Relaxed structures from a DFT study of C on Hf's site in HfSiO4 (I41/amd)

They can include metastable forms and reference structures, such as a clean host or a free molecule. Learned potentials proposed many of the starting structures, and made any amorphous part.

A periodic cell (CHf41O168Si42, charge -2), relaxed in r2SCAN with forces of up to 0.42 eV/Å left:
252
Lattice="-13.1625 0 5.9708 -6.5812 -13.1625 0 3.2906 3.2906 14.927" pbc="T T T"
O -4.382 -8.217 0.368
Si -3.29 -4.933 0.747
O -6.614 -10.437 1.098
O -6.569 -12.847 1.244
O -9.863 -12.716 1.834
O -3.261 -6.125 1.845
O -3.299 -3.705 1.817
Si -6.584 -11.551 2.231
Si -6.599 -4.906 2.227
Hf -3.284 -1.644 2.24
O -1.222 -1.683 2.67
O -5.354 -1.601 2.659
O -7.947 -8.221 2.837
O -5.259 -8.22 2.876
O -11.931 -11.52 3.311
O -7.795 -11.536 3.341
O -7.804 -4.908 3.336
O -5.376 -4.944 3.315
Hf -9.855 -11.523 3.742
Si -6.603 -8.227 3.706
Hf -3.294 -4.957 3.727
Hf -9.866 -4.927 3.743
Si -6.575 -1.631 3.73
O -9.87 -2.859 4.143
O -3.298 -2.863 4.143
O -9.959 -9.451 4.195
O -9.961 -6.997 4.197
O -3.235 -6.975 4.192
O -3.28 -0.428 4.151
O -13.112 -9.449 4.796
O -6.612 -9.442 4.837
O -13.117 -6.994 4.798
O -6.616 -7.01 4.834
O -6.573 -2.852 4.803
O -6.577 -0.42 4.818
O 0.004 -0.438 4.815
Hf -13.158 -11.506 5.226
Hf -6.576 -11.498 5.213
Hf -6.579 -4.955 5.205
Hf -13.163 -4.936 5.228
Si -3.287 -1.651 5.223
Si -9.868 -1.643 5.224
Si -9.901 -8.225 5.264
O -17.639 -11.539 5.619
O -15.219 -11.511 5.642
O -11.086 -11.538 5.646
O -8.657 -11.513 5.647
O -11.09 -4.91 5.647
O -8.661 -4.934 5.643
O -4.507 -4.928 5.64
O -2.061 -4.911 5.651
O -15.114 -8.232 6.198
O -8.671 -8.226 6.318
O -4.501 -8.224 6.304
O -11.078 -1.661 6.307
O -8.649 -1.647 6.299
O -4.501 -1.643 6.304
O -2.071 -1.649 6.304
O -11.094 -8.226 6.358
Si -16.443 -11.519 6.717
Si -9.872 -11.519 6.724
Hf -13.172 -8.225 6.743
Hf -6.581 -8.227 6.685
Si -9.874 -4.93 6.724
Si -3.288 -4.931 6.713
Hf -13.159 -1.652 6.711
Hf -6.579 -1.642 6.706
O -13.144 -10.308 7.132
O -6.581 -10.3 7.14
O -6.588 -6.151 7.124
O -13.148 -6.148 7.137
O -13.161 -3.726 7.13
O -6.589 -3.713 7.117
O -6.577 0.425 7.137
O 0.003 0.426 7.133
O -16.428 -10.325 7.814
O -9.874 -10.304 7.808
O -9.878 -6.147 7.805
O -3.285 -6.146 7.795
O -9.863 -3.718 7.808
O -3.289 -3.715 7.795
O -9.869 0.417 7.788
O -3.287 0.428 7.803
Hf -16.59 -8.226 8.141
Si -13.158 -11.52 8.212
Hf -9.881 -8.226 8.225
Hf -3.291 -8.226 8.205
Si -13.159 -4.934 8.216
Si -6.586 -4.931 8.187
Hf -9.874 -1.638 8.211
Hf -3.286 -1.645 8.213
Si 0.002 1.644 8.21
O -14.395 -8.225 8.602
O -7.804 -8.222 8.62
O -5.365 -8.226 8.62
O -11.932 -1.691 8.643
O -7.797 -1.641 8.616
O -5.362 -1.634 8.618
O -1.209 -1.643 8.619
O -11.947 -8.223 8.663
O -18.532 -11.524 9.305
O -14.369 -11.526 9.296
O -11.941 -11.514 9.293
O -14.368 -4.919 9.301
O -11.941 -4.934 9.298
O -7.795 -4.933 9.278
O -5.365 -4.929 9.257
O -1.216 1.638 9.29
O 1.218 1.641 9.291
Hf -16.459 -11.493 9.7
Si -13.202 -8.221 9.697
Si -6.585 -8.229 9.693
Hf -9.869 -4.933 9.704
Hf -3.281 -4.935 9.694
Si -13.159 -1.656 9.706
Si -6.581 -1.635 9.692
Si 0.006 -1.643 9.699
Hf -3.287 1.644 9.71
O -9.864 -9.443 10.128
O -9.861 -7.005 10.124
O -3.282 -7.011 10.115
O -9.853 -2.865 10.129
O -3.293 -2.85 10.099
O -9.868 -0.429 10.113
O -3.277 -0.425 10.114
O -16.4 -9.473 10.163
O -6.604 -9.452 10.768
O -13.18 -9.435 10.788
O -13.182 -7.007 10.788
O -6.585 -7.01 10.772
O -13.153 -2.865 10.798
O -6.584 -2.855 10.762
O -6.586 -0.419 10.774
O 0.003 -0.428 10.779
Hf -6.557 -4.932 11.136
Hf -13.168 -11.503 11.192
Si -16.444 -8.224 11.188
Si -9.864 -8.223 11.202
Si -3.285 -8.238 11.195
Hf -13.164 -4.934 11.202
Si -9.863 -1.639 11.196
Si -3.29 -1.645 11.196
Hf 0.002 1.642 11.194
O -4.51 -4.923 11.532
O -17.669 -11.527 11.617
O -15.227 -11.536 11.62
O -11.073 -4.934 11.619
O -8.634 -4.941 11.609
O -2.071 -4.891 11.581
O -4.508 1.643 11.611
O -2.076 1.635 11.61
O 2.078 1.657 11.609
O -4.535 -8.303 12.222
O -4.525 -1.607 12.245
O -15.236 -8.223 12.295
O -11.084 -8.213 12.276
O -8.647 -8.221 12.282
O -2.069 -1.665 12.265
O -11.077 -1.649 12.279
O -8.648 -1.631 12.278
Hf -6.554 -8.25 12.68
Hf -13.17 -8.219 12.686
Si -3.301 -4.962 12.651
Si -9.85 -4.934 12.689
Hf -0.004 -1.66 12.69
Hf -13.157 -1.639 12.684
Hf -6.569 -1.608 12.676
Si -9.869 1.642 12.687
Si -3.291 1.632 12.694
O -13.155 -10.289 13.105
O -6.594 -10.311 13.093
O -13.145 -6.146 13.104
O -6.53 -6.149 13.1
O -13.14 -3.713 13.109
O -6.588 -3.693 13.068
O -6.589 0.446 13.098
O 0.004 0.426 13.098
O -3.352 -6.283 13.527
O -3.449 -3.697 13.654
O -16.451 -10.304 13.765
O -9.869 -10.296 13.756
O -9.833 -6.143 13.778
O -9.829 -3.72 13.774
O -9.868 0.429 13.773
O -3.29 0.425 13.778
Si -6.617 -4.907 14.104
Hf -9.863 -8.226 14.181
Hf -3.279 -8.159 14.239
Si -13.141 -4.931 14.185
Hf -3.292 -1.689 14.222
Hf -9.867 -1.637 14.183
Si 0.001 1.64 14.18
Si -6.58 1.657 14.183
O -5.386 -8.255 14.568
O -14.369 -8.224 14.592
O -11.936 -8.215 14.59
O -7.8 -8.208 14.607
O -7.807 -1.651 14.607
O -11.937 -1.642 14.594
O -5.395 -1.613 14.566
O -1.205 -1.638 14.584
O -5.211 -4.813 15.119
C -3.948 -4.751 15.243
O -14.362 -4.933 15.254
O -11.917 -4.932 15.258
O -7.686 -4.929 15.289
O -7.797 1.646 15.26
O 1.214 1.64 15.261
O -5.365 1.652 15.26
O -1.214 1.664 15.258
Si -13.153 -8.223 15.67
Si -6.572 -8.211 15.677
Hf -9.856 -4.931 15.684
Si -6.581 -1.647 15.678
Hf -9.871 1.657 15.676
Hf -3.285 1.658 15.67
O -3.384 -2.731 16.012
O -16.442 -9.443 16.062
O -9.872 -9.424 16.078
O -9.857 -6.996 16.092
O -9.861 -2.859 16.088
O -9.873 -0.425 16.088
O -3.275 -0.336 16.14
O -13.14 -9.445 16.742
O -13.151 -7.004 16.741
O -6.542 -6.98 16.746
O -13.15 -2.862 16.741
O -6.554 -2.874 16.753
O -6.58 -0.43 16.756
Si -9.863 -8.217 17.169
Hf -13.162 -4.934 17.179
Si -9.868 -1.64 17.169
Hf -6.576 1.654 17.169
Hf -6.572 -4.933 17.291
O -11.076 -4.93 17.577
O -8.663 -4.929 17.567
O -8.654 1.656 17.58
O -4.507 1.676 17.585
O -15.208 -8.272 18.206
O -11.079 -8.219 18.245
O -11.085 -1.648 18.244
O -8.646 -1.635 18.24
Hf -13.171 -8.218 18.657
Si -9.865 -4.93 18.666
Si -9.869 1.666 18.668
O -13.151 -6.146 19.044
O -13.141 -3.723 19.047
O -6.571 2.858 19.067
O -9.871 0.425 19.723
O -9.867 2.864 19.76
Si -13.126 -4.936 20.155
O -11.941 -1.647 20.565

A periodic cell (CHf15O64Si16, charge -2), relaxed in r2SCAN with forces of up to 0.31 eV/Å left:
96
Lattice="6.5812 -6.5812 5.9708 6.5812 6.5812 5.9708 -6.5812 -6.5812 5.9708" pbc="T T T"
O -1.218 -1.542 2.624
O 1.222 -1.542 2.639
Si -0.003 -1.598 3.703
Hf 3.346 1.657 3.72
O 3.276 -2.844 4.102
O 3.313 -0.414 4.115
O -0.012 -2.843 4.748
O -0.023 -0.383 4.775
Hf 0.015 -4.918 5.195
Si 3.276 -1.633 5.211
O -4.511 -4.884 5.625
O -2.069 -4.927 5.621
O 2.098 -4.917 5.619
O 4.536 -4.903 5.618
O 2.08 1.655 5.646
O 4.502 1.688 5.603
O 1.979 -1.618 6.2
O 4.383 -1.66 6.345
Si -3.287 -4.922 6.696
Si 3.316 -4.918 6.697
Hf 0.01 -1.644 6.697
Si 3.312 1.665 6.703
Hf 6.589 4.972 6.684
O 0.01 -6.142 7.112
O 6.594 -6.006 7.074
O 0.008 -3.721 7.079
O 6.597 0.594 7.074
O 6.755 -3.545 7.249
C 6.862 -2.232 7.203
O 6.58 3.028 7.223
O -3.288 -6.145 7.763
O 3.313 -6.141 7.768
O -3.269 -3.727 7.793
O 3.295 -3.722 7.787
O 3.299 0.466 7.791
O 3.325 2.889 7.773
Hf 3.359 -1.629 8.125
Hf -3.273 -8.208 8.191
Hf 3.28 -8.203 8.198
Si 0.014 -4.92 8.188
Si 6.588 1.719 8.185
Si 6.632 -4.92 8.253
O -1.212 -8.239 8.578
O 1.222 -8.243 8.587
O 7.748 -1.864 8.632
O -1.218 -1.657 8.612
O 1.22 -1.657 8.585
O 5.221 -1.675 8.853
O -1.223 -4.873 9.228
O 1.251 -4.879 9.225
O 5.383 -4.858 9.259
O 7.836 -4.941 9.307
O 5.379 1.666 9.295
O 7.805 1.689 9.287
Si 0.001 -8.238 9.711
Hf 3.268 -4.903 9.685
Si 0.017 -1.677 9.682
Si 6.533 -1.655 9.727
Hf 3.312 1.649 9.679
Hf 9.863 1.666 9.672
O 3.321 -9.429 10.084
O 3.283 -6.997 10.105
O 3.228 -2.869 10.135
O 9.875 -2.852 10.106
O 3.239 -0.383 10.133
O 9.819 -0.417 10.084
O 0.009 -6.892 10.539
O -0.001 -9.585 10.568
O 0.017 -0.431 10.742
O 0.013 -2.869 10.786
O 6.604 -2.855 10.834
O 6.663 -0.413 10.767
Hf 0.014 -11.493 11.072
Si 3.311 -8.224 11.188
Hf 0.016 -5.057 11.234
Hf 6.595 -4.921 11.214
Si 3.28 -1.626 11.168
Si 9.869 -1.628 11.169
O 2.098 -4.911 11.576
O 4.524 -4.932 11.598
O 4.577 -8.204 12.223
O 4.517 -1.625 12.232
O 11.095 -1.592 12.236
O 2.199 -8.293 12.336
O 2.083 -1.611 12.276
O 8.669 -1.641 12.266
Si 3.295 -4.93 12.664
Hf 6.591 -1.638 12.705
O 6.587 -6.151 13.064
O 6.585 -3.727 13.108
O 3.289 -6.137 13.749
O 3.295 -3.708 13.739
Hf 3.281 -8.224 14.116
Si 6.587 -4.958 14.156
O 5.353 -5.018 15.207
O 7.819 -4.998 15.207

A periodic cell (CHf41O168Si42, charge -2), relaxed in r2SCAN with forces of up to 0.27 eV/Å left:
252
Lattice="-13.1625 0 5.9708 -6.5812 -13.1625 0 3.2906 3.2906 14.927" pbc="T T T"
O -4.364 -8.31 0.416
Si -3.285 -4.927 0.75
O -6.572 -12.621 1.137
C -6.313 -8.847 1.243
O -6.415 -10.155 1.297
O -9.841 -12.73 1.818
O -3.283 -6.137 1.838
O -3.286 -3.706 1.831
Si -6.582 -4.883 2.242
Hf -3.295 -1.631 2.245
Si -6.535 -11.529 2.308
O -1.206 -1.604 2.645
O -5.411 -8.465 2.682
O -5.346 -1.581 2.678
O -7.95 -8.282 2.899
O -11.95 -11.531 3.322
O -7.781 -11.457 3.319
O -5.365 -4.898 3.346
O -7.792 -4.919 3.352
Hf -9.885 -11.487 3.733
Hf -9.867 -4.943 3.734
Hf -3.306 -4.931 3.735
Si -6.577 -1.617 3.736
Si -6.631 -8.249 3.765
O -3.342 -7.014 4.137
O -9.87 -2.852 4.148
O -3.276 -2.848 4.148
O -9.949 -9.471 4.197
O -9.926 -6.977 4.185
O -3.27 -0.412 4.151
O -13.124 -9.44 4.802
O -13.118 -7.001 4.802
O -6.507 -7.01 4.814
O -6.577 -2.838 4.814
O -6.582 -0.413 4.833
O -0.007 -0.412 4.82
O -6.559 -9.448 4.883
Hf -13.155 -11.503 5.228
Si -9.877 -8.22 5.218
Hf -13.159 -4.935 5.222
Hf -6.578 -4.928 5.214
Si -9.871 -1.638 5.226
Si -3.281 -1.631 5.228
Hf -6.572 -11.502 5.276
O -17.672 -11.492 5.638
O -15.233 -11.514 5.636
O -8.646 -11.515 5.646
O -4.505 -4.92 5.648
O -2.075 -4.939 5.638
O -11.089 -11.536 5.651
O -11.092 -4.906 5.65
O -8.652 -4.93 5.653
O -15.143 -8.212 6.259
O -11.071 -8.217 6.334
O -8.645 -8.215 6.293
O -4.495 -8.235 6.321
O -11.088 -1.635 6.308
O -8.656 -1.64 6.307
O -4.5 -1.633 6.306
O -2.066 -1.639 6.31
Si -16.449 -11.518 6.714
Si -9.866 -11.517 6.72
Hf -13.137 -8.213 6.715
Hf -6.573 -8.219 6.723
Si -9.873 -4.928 6.722
Si -3.288 -4.93 6.726
Hf -13.16 -1.622 6.715
Hf -6.574 -1.64 6.716
O -13.148 -10.295 7.133
O -13.149 -6.133 7.132
O -6.582 -6.147 7.131
O -13.163 -3.688 7.142
O -6.582 -3.711 7.13
O -6.579 0.435 7.14
O 0.006 0.431 7.145
O -6.576 -10.302 7.162
O -16.413 -10.33 7.823
O -9.862 -10.3 7.799
O -3.29 -6.15 7.798
O -9.875 -6.144 7.803
O -9.873 -3.711 7.803
O -3.285 -3.711 7.8
O -9.873 0.422 7.788
O -3.279 0.431 7.801
Si -13.146 -11.51 8.213
Hf -16.47 -8.229 8.163
Hf -9.869 -8.223 8.203
Hf -3.287 -8.223 8.199
Si -13.163 -4.916 8.209
Si -6.582 -4.929 8.209
Hf -9.864 -1.642 8.212
Hf -3.287 -1.646 8.226
Si 0.008 1.641 8.232
O -14.381 -8.222 8.614
O -11.942 -8.223 8.636
O -7.798 -8.222 8.619
O -5.364 -8.23 8.626
O -11.946 -1.601 8.623
O -7.797 -1.641 8.62
O -5.365 -1.637 8.621
O -1.209 -1.642 8.628
O -18.493 -11.542 9.334
O -14.359 -11.516 9.295
O -11.931 -11.509 9.292
O -14.378 -4.926 9.291
O -11.947 -4.921 9.289
O -7.8 -4.931 9.287
O -5.364 -4.931 9.281
O -1.21 1.636 9.303
O 1.228 1.643 9.299
Hf -16.414 -11.511 9.714
Si -13.172 -8.225 9.699
Si -6.584 -8.23 9.701
Hf -9.867 -4.935 9.707
Hf -3.292 -4.933 9.737
Si -13.161 -1.623 9.706
Si -6.58 -1.639 9.702
Si 0.008 -1.642 9.709
Hf -3.28 1.638 9.715
O -16.437 -9.457 10.133
O -9.863 -9.447 10.117
O -9.87 -7.012 10.116
O -3.288 -7.029 10.103
O -9.878 -2.854 10.116
O -3.289 -2.852 10.12
O -9.854 -0.425 10.116
O -3.288 -0.427 10.102
O -13.166 -9.441 10.78
O -6.598 -9.45 10.775
O -13.168 -7.006 10.777
O -6.581 -7.014 10.777
O -6.587 -2.858 10.772
O -13.161 -2.848 10.774
O -6.596 -0.417 10.771
O 0.027 -0.419 10.777
Si -3.288 -8.253 11.167
Si -16.458 -8.226 11.189
Si -9.87 -8.23 11.193
Hf -13.167 -4.932 11.189
Hf -6.563 -4.929 11.206
Si -9.866 -1.64 11.199
Si -3.287 -1.634 11.21
Hf -6.563 1.642 11.202
Hf 0.006 1.643 11.21
O -17.659 -11.526 11.629
O -15.224 -11.523 11.611
O -4.506 -4.962 11.585
O -2.074 -4.964 11.581
O -11.099 -4.935 11.594
O -8.67 -4.933 11.605
O -4.496 1.632 11.615
O -2.068 1.631 11.618
O 2.085 1.652 11.613
O -4.516 -8.309 12.23
O -4.537 -1.589 12.233
O -2.039 -1.584 12.234
O -15.232 -8.209 12.263
O -11.091 -8.233 12.265
O -8.655 -8.224 12.273
O -11.092 -1.627 12.266
O -8.655 -1.644 12.279
Hf -13.16 -8.222 12.681
Hf -6.581 -8.207 12.68
Si -3.289 -4.952 12.714
Si -9.888 -4.937 12.685
Hf -13.16 -1.645 12.696
Hf -6.557 -1.649 12.692
Hf -0.02 -1.647 12.7
Si -9.856 1.64 12.694
Si -3.282 1.613 12.707
O -13.157 -10.295 13.099
O -6.575 -10.288 13.106
O -13.163 -6.148 13.096
O -6.603 -6.147 13.078
O -13.163 -3.717 13.094
O -6.595 -3.72 13.08
O -6.588 0.441 13.097
O 0.025 0.444 13.103
O -3.278 -3.607 13.543
O -3.28 -6.297 13.576
O -9.916 -6.164 13.748
O -9.925 -3.709 13.747
O -16.435 -10.302 13.761
O -9.865 -10.296 13.75
O -9.86 0.425 13.773
O -3.284 0.419 13.801
Hf -3.283 -8.197 14.075
Hf -9.866 -8.225 14.179
Si -13.169 -4.933 14.179
Si -6.623 -4.933 14.186
Hf -9.866 -1.655 14.184
Si -6.577 1.651 14.181
Si 0.011 1.657 14.184
Hf -3.288 -1.778 14.254
O -14.372 -8.229 14.584
O -11.944 -8.225 14.584
O -7.779 -8.223 14.587
O -5.336 -8.186 14.599
O -11.945 -1.642 14.589
O -7.81 -1.64 14.604
O -5.388 -1.62 14.579
O -1.187 -1.61 14.581
O -14.389 -4.931 15.248
O -7.922 -4.922 15.168
O -5.511 -4.952 15.317
O -11.963 -4.934 15.264
O -7.795 1.65 15.258
O -5.366 1.666 15.262
O -1.198 1.665 15.269
O 1.232 1.662 15.26
Si -13.157 -8.227 15.666
Si -6.563 -8.215 15.671
Hf -9.887 -4.932 15.681
Si -6.583 -1.632 15.675
Hf -9.861 1.639 15.672
Hf -3.285 1.652 15.665
O -16.447 -9.458 16.052
O -9.865 -9.427 16.075
O -9.878 -7.008 16.084
O -9.889 -2.85 16.087
O -3.276 -2.722 16.06
O -9.877 -0.424 16.093
O -3.296 -0.289 16.203
O -13.148 -9.441 16.745
O -13.162 -7.012 16.745
O -6.571 -0.406 16.749
O -6.61 -7.027 16.774
O -13.154 -2.86 16.754
O -6.608 -2.826 16.773
Hf -6.524 -4.92 17.093
Si -9.871 -8.223 17.163
Hf -13.181 -4.932 17.177
Si -9.878 -1.64 17.172
Hf -6.566 1.65 17.169
O -8.652 -4.93 17.548
O -11.089 -4.93 17.596
O -8.648 1.648 17.58
O -4.513 1.709 17.604
O -15.222 -8.31 18.201
O -11.086 -8.222 18.245
O -8.661 -1.62 18.249
O -11.09 -1.643 18.256
Hf -13.156 -8.217 18.648
Si -9.844 -4.93 18.648
Si -9.862 1.645 18.662
O -13.138 -6.156 19.058
O -13.168 -3.725 19.08
O -6.586 2.875 19.082
O -9.866 0.435 19.748
O -9.862 2.857 19.746
Si -13.128 -4.95 20.163
O -11.927 -1.643 20.582

A periodic cell (CHf15O64Si16, charge -3, atomic moments summing to 0.6 μB), relaxed in r2SCAN with forces of up to 0.24 eV/Å left:
96
Lattice="6.5812 -6.5812 5.9708 6.5812 6.5812 5.9708 -6.5812 -6.5812 5.9708" pbc="T T T"
O -1.261 -1.654 2.705
O 1.215 -1.654 2.688
Si -0.018 -1.655 3.742
Hf 3.3 1.632 3.74
O 3.288 -2.87 4.127
O 3.286 -0.437 4.126
O -0.041 -2.88 4.806
O -0.041 -0.432 4.809
Hf -0.001 -4.96 5.229
Si 3.271 -1.653 5.228
O -4.487 -4.95 5.626
O 4.492 -4.954 5.633
O 4.494 1.646 5.633
O -2.067 -4.926 5.661
O 2.076 -4.94 5.653
O 2.074 1.631 5.655
O 1.975 -1.657 6.212
O 4.397 -1.651 6.341
Si -3.295 -4.929 6.725
Si 3.298 -4.945 6.725
Hf 0.021 -1.654 6.734
Si 3.298 1.634 6.725
Hf 6.594 4.928 6.723
O 6.632 -3.857 7.062
O 0.003 -3.728 7.11
O 6.633 0.546 7.058
O 6.563 -6.256 7.217
O 0.003 -6.151 7.157
O 6.563 2.948 7.219
O 3.294 -6.167 7.8
O -3.296 -6.15 7.796
O -3.32 -3.709 7.798
O 3.297 -3.742 7.809
O 3.297 0.434 7.809
O 3.296 2.857 7.799
Hf 3.451 -1.653 8.146
Hf -3.283 -8.237 8.211
Hf 3.266 -8.236 8.209
Si 6.589 -4.96 8.206
Si -0.002 -4.921 8.223
Si 6.589 1.65 8.204
O -1.237 -8.236 8.565
O 1.219 -8.243 8.598
O -1.175 -1.657 8.647
O 1.26 -1.655 8.616
O 5.284 -1.661 8.861
O 7.992 -1.655 8.916
O -1.26 -4.829 9.235
O 7.799 -4.952 9.314
O 1.244 -4.854 9.252
O 5.367 -4.929 9.303
O 5.367 1.617 9.301
O 7.799 1.638 9.313
Si -0.028 -8.237 9.704
Hf 3.28 -4.907 9.709
Si 0.061 -1.655 9.718
Si 6.618 -1.657 9.713
Hf 3.28 1.598 9.707
Hf 9.882 1.641 9.706
O 3.262 -9.462 10.141
O 3.261 -7.009 10.137
O 3.257 -2.894 10.159
O 9.971 -2.888 10.174
O 3.259 -0.415 10.158
O 9.972 -0.421 10.174
O -0.063 -9.645 10.442
O -0.054 -6.82 10.428
O 0.031 -2.874 10.801
O 6.598 -2.876 10.839
O 0.03 -0.437 10.802
O 6.595 -0.436 10.836
Hf -0.003 -11.455 11.24
Si 3.345 -8.234 11.177
Hf -0.002 -5.016 11.238
Hf 6.58 -4.932 11.204
Si 3.289 -1.654 11.192
Si 9.904 -1.655 11.222
O 4.514 -4.966 11.633
O 2.093 -4.941 11.597
C 0.769 -8.229 12.348
O 4.497 -8.236 12.292
O 2.091 -1.653 12.3
O 4.506 -1.654 12.265
O 8.671 -1.653 12.274
O 11.093 -1.656 12.32
O 2.113 -8.23 12.352
Si 3.285 -4.962 12.695
Hf 6.574 -1.657 12.702
O 6.585 -6.165 13.085
O 6.58 -3.743 13.127
O 3.262 -6.18 13.77
O 3.284 -3.74 13.765
Si 6.578 -4.97 14.196
Hf 3.3 -8.234 14.286
O 5.323 -5.059 15.209
O 7.825 -5.028 15.224

A periodic cell (CHf15O64Si16, charge +4), relaxed in HSE06 with forces of up to 0.21 eV/Å left:
96
Lattice="6.5812 -6.5812 5.9708 6.5812 6.5812 5.9708 -6.5812 -6.5812 5.9708" pbc="T T T"
O 1.164 -1.643 2.627
O -1.239 -1.613 2.668
Si -0.022 -1.595 3.736
Hf 3.292 1.664 3.737
O 3.31 -2.83 4.111
O 3.265 -0.393 4.086
O 0.002 -2.861 4.756
O -0.002 -0.41 4.821
Si 3.27 -1.593 5.129
Hf 0.021 -4.956 5.294
O -4.503 -4.893 5.64
O -2.064 -4.917 5.648
O 2.114 -4.936 5.649
O 2.106 1.663 5.648
O 4.548 -4.878 5.658
O 4.55 1.641 5.653
O 5.857 -0.89 6.143
O 4.593 -1.523 6.188
O 2.167 -1.654 6.29
Si -3.281 -4.911 6.717
Si 3.327 -4.916 6.736
Hf 0.07 -1.626 6.68
Si 3.317 1.661 6.729
Hf 6.567 5.081 6.724
O -0.011 -6.127 7.117
O 6.576 -5.954 7.109
O 0.035 -3.697 7.118
O 6.545 2.834 7.067
O 6.945 -3.453 7.222
C 7.678 -2.42 7.342
O -3.296 -6.115 7.793
O 3.321 -6.123 7.842
O -3.317 -3.681 7.811
O 3.319 -3.693 7.798
O 3.337 0.441 7.797
O 3.307 2.878 7.807
Hf -3.3 -8.216 8.154
Hf 3.239 -8.215 8.235
Si 0.005 -4.914 8.185
Si 6.622 -4.871 8.279
Hf 3.315 -1.626 8.255
O 7.767 -1.812 8.495
Si 6.58 2.173 8.474
O -1.245 -8.215 8.576
O -1.111 -1.604 8.619
O 1.25 -1.601 8.586
O 1.163 -8.123 8.67
O 5.263 -1.629 8.735
O -1.208 -4.857 9.26
O 1.189 -4.95 9.297
O 7.814 -4.888 9.327
O 5.379 -4.811 9.275
O 5.354 1.689 9.3
O 7.826 1.706 9.28
Si -0.076 -8.341 9.675
Hf 3.288 -4.926 9.715
Si 0.097 -1.576 9.698
Si 6.462 -1.648 9.723
Hf 3.251 1.621 9.705
Hf 9.918 1.678 9.72
O 3.222 -9.461 10.142
O 3.187 -2.879 10.148
O 9.911 -2.82 10.145
O 3.233 -0.429 10.133
O 9.874 -0.423 10.14
O 3.132 -7.032 10.234
O -0.03 -9.573 10.624
O 6.693 -0.412 10.719
O -0.359 -7.042 10.821
O 0.032 -2.78 10.776
O 6.622 -2.838 10.789
O 0.038 -0.403 10.797
Hf 0.019 -11.502 11.095
Hf -0.023 -4.75 11.073
Si 3.251 -8.289 11.217
Hf 6.58 -4.904 11.236
Si 3.258 -1.648 11.196
Si 9.872 -1.62 11.245
O 4.438 -4.955 11.597
O 1.95 -5.024 11.683
O 4.5 -1.635 12.233
O 4.404 -8.249 12.325
O 2.055 -1.624 12.29
O 8.665 -1.631 12.321
O 11.099 -1.602 12.294
O 1.844 -8.499 12.406
Si 3.231 -4.974 12.694
Hf 6.575 -1.636 12.69
O 6.575 -6.15 13.064
O 6.575 -3.717 13.111
O 3.228 -6.203 13.768
O 3.27 -3.748 13.757
Si 6.577 -4.955 14.154
Hf 3.525 -8.187 14.313
O 5.359 -5.026 15.219
O 7.795 -4.998 15.216

A periodic cell (CHf15O64Si16, charge +2), relaxed in HSE06 with forces of up to 0.14 eV/Å left:
96
Lattice="6.5812 -6.5812 5.9708 6.5812 6.5812 5.9708 -6.5812 -6.5812 5.9708" pbc="T T T"
O -1.16 -1.777 2.642
O 1.28 -1.739 2.724
Si 0.023 -1.694 3.74
Hf 3.274 1.658 3.737
O 3.487 -2.831 4.245
O 3.349 -0.407 4.193
O -0.039 -0.483 4.823
O -0.024 -2.872 4.859
Hf -0.004 -4.956 5.245
Si 3.363 -1.595 5.25
O -4.482 -4.96 5.634
O 4.493 -4.964 5.627
O 2.074 -4.856 5.627
O 2.098 1.64 5.649
O 4.55 1.585 5.641
O -2.073 -4.923 5.663
O 2.205 -1.647 6.358
O 4.813 -1.347 6.358
Si -3.293 -4.927 6.734
Si 3.294 -4.893 6.701
Hf -0.092 -1.645 6.684
Si 3.317 1.621 6.717
Hf 6.623 4.92 6.759
O 0.063 -6.141 7.098
O 6.573 -3.843 7.101
O 6.61 2.662 7.078
O 6.619 -6.281 7.236
O -0.039 -3.705 7.152
O 6.254 0.17 7.192
C 5.516 -0.866 7.304
O -3.286 -6.145 7.817
O 3.273 -6.113 7.758
O -3.318 -3.715 7.816
O 3.349 -3.66 7.782
O 3.351 0.377 7.787
O 3.332 2.827 7.79
Hf 3.342 -8.233 8.14
Hf -3.222 -8.218 8.249
Si 6.603 -4.974 8.206
Si 0.024 -4.947 8.187
Si 6.541 1.604 8.268
Hf 3.063 -1.66 8.352
O 1.278 -8.309 8.517
O 5.401 -1.455 8.46
O -1.228 -1.628 8.597
O 1.124 -1.644 8.627
O -1.124 -8.065 8.689
O 7.92 -1.634 8.684
O -1.161 -5.035 9.3
O 5.389 -4.965 9.305
O 7.798 -4.972 9.328
O 1.242 -4.876 9.258
O 5.337 1.614 9.305
O 7.783 1.552 9.264
Si 0.136 -8.387 9.658
Hf 3.351 -4.935 9.678
Si -0.073 -1.609 9.73
Si 6.719 -1.636 9.68
Hf 9.923 1.636 9.71
Hf 3.239 1.667 9.721
O 3.41 -6.989 9.978
O 3.202 -9.417 10.092
O 9.982 -2.871 10.145
O 3.311 -2.84 10.139
O 3.29 -0.452 10.145
O 9.944 -0.429 10.144
O -0.024 -9.65 10.538
O 6.502 -2.858 10.697
O 6.556 -0.443 10.746
O 0.642 -7.164 10.771
O -0.019 -2.865 10.764
O -0.01 -0.453 10.833
Si 3.135 -8.133 11.058
Hf 0.04 -4.853 11.092
Hf 6.578 -4.95 11.187
Si 9.928 -1.648 11.203
Hf -0.004 -11.483 11.278
Si 3.317 -1.645 11.252
O 2.065 -4.944 11.613
O 4.486 -4.941 11.615
O 1.585 -7.791 11.681
O 8.676 -1.659 12.21
O 4.159 -8.216 12.301
O 2.103 -1.685 12.312
O 11.123 -1.667 12.292
O 4.529 -1.639 12.322
Si 3.28 -4.934 12.705
Hf 6.616 -1.66 12.678
O 6.575 -6.182 13.063
O 6.561 -3.742 13.094
O 3.222 -6.158 13.765
O 3.309 -3.721 13.801
Si 6.578 -4.975 14.171
Hf 3.296 -8.215 14.281
O 5.345 -5.055 15.204
O 7.826 -5.049 15.192
